CaCu2Ge2Y [#164], neutral vacant copper site, vs. pure elements, 24 atoms/cell | r2SCAN meta-GGA | formation energy 0.97 eV
Rh8Sb2Zr [#71], neutral interstitial hydrogen, vs. pure elements, 33 atoms/cell | r²SCAN+SOC | formation energy -0.43 eV
Cd2CuInSe4 [#8], neutral copper on the cadmium site (site 1 of 2), vs. pure elements, 32 atoms/cell | r2SCAN meta-GGA | formation energy 1.22 eV
Ca2MgRh3, (10-10) slab, thickness ≈ 10 Å, indices referred to the ordered cell | HSE06 hybrid DFT | density of states within about 0.2 eV of the Fermi level 0.404 states/eV per atom
BaSe3Si [#12], arsenic on the selenium site (3-fold site), 4.17% As-doped | DFT (PBEsol) | net spin moment of the cell 1 μB | largest spin moment on one atom 0.301 μB
Ta6Mo5Co [Immm] | r2SCAN meta-GGA | calculated band gap 0.00 eV
B12Pu [#225], (001)-oriented surface, thickness t = 11.1 Å | HSE06 hybrid DFT | calculated band gap 0.00 eV
Co2MnTa [#225], (110)-oriented surface, thickness t = 4.2 Å | MACE-MPA-0 (machine-learned potential) | surface energy 2.03 J/m2
Al2Ga3N6Sc [#115], neutral interstitial oxygen, vs. pure elements, 48 atoms/cell | MS0 (remark: doubtful: it includes the strain energy of another functional's geometry) | formation energy -0.55 eV
ordered Cd0.5Zn0.5S [#8] | HSE06 hybrid DFT | volume 22.6 Å³/atom
AsNbO8Yb2 [#119] | MACE-MPA-0 (machine-learned potential) | shear modulus (Hill average) 15.87 GPa | Young's modulus (Hill average) 45.04 GPa | highest zone-centre vibration of the computed cell 841.6 cm⁻¹ | energy of mixing from YbNbO4 and YbAsO4 in the I41/amd structure 4.028 meV/atom | Poisson's ratio (Hill average) 0.419 | longitudinal speed of sound in a polycrystal 4.375 km/s
Cu6NiPt5 [#71] | r2SCAN meta-GGA | calculated band gap 0.00 eV
NbSiSb [P4/nmm], Ga substituting for Sb, 1 in 8 | PET-OMat-S (machine-learned potential) | substitution energy 0.22 eV
AuBa8N2 [#12] | optB88-vdW (remark: doubtful: it includes the strain energy of another functional's geometry) | formation energy -0.45 eV/atom
N5Nb4 [#87] | PET-OMat-S (machine-learned potential) | volume 11.5 Å³/atom; vs experiment: volume = 11.28 Å³/atom (diffraction)
La3NbO7 [Cmcm] | SevenNet-0 (machine-learned potential) | formation energy -3.32 eV/atom
YMn2B2 [I4/mmm], (100) surface, 5.1 Å film | HSE06 hybrid DFT (remark: doubtful: it includes the strain energy of another functional's geometry) | surface energy 1.99 J/m2
Li2Se2Sr [#164] | DFT (PBEsol) | static dielectric constant 9.3
TeZn, (110)-oriented surface, thickness t = 17.1 Å | LAK (remark: doubtful: it includes the strain energy of another functional's geometry) | surface energy 0.31 J/m2; vs experiment: surface energy = 0.56 J/m² ((110) face, fracture energy, fracture experiments)
Ba3MgNbO9Ta [#156], neutral vacant barium site (site 1 of 3), 30 atoms/cell | HSE06 hybrid DFT | calculated widest gap near the Fermi level 3.366 eV | calculated gap between filled and empty levels 0.000 eV | net spin moment of the cell 2 μB | largest spin moment on one atom 0.537 μB
IrSn2 [#225] | r2SCAN meta-GGA | volume 21.5 Å³/atom; vs experiment: volume = 21.22 Å³/atom (diffraction)
Au2Nb [#191], (10-10)-oriented surface, thickness t = 12.0 Å | TASK | work function 5.04 eV
CoIrSc2 [#225], neutral vacant scandium site, vs. pure elements, 32 atoms/cell | HSE06 hybrid DFT (remark: doubtful: it includes the strain energy of another functional's geometry) | formation energy 4.74 eV
ordered SrTe0.5Se2.5 [#35] | r2SCAN meta-GGA | formation energy -1.13 eV/atom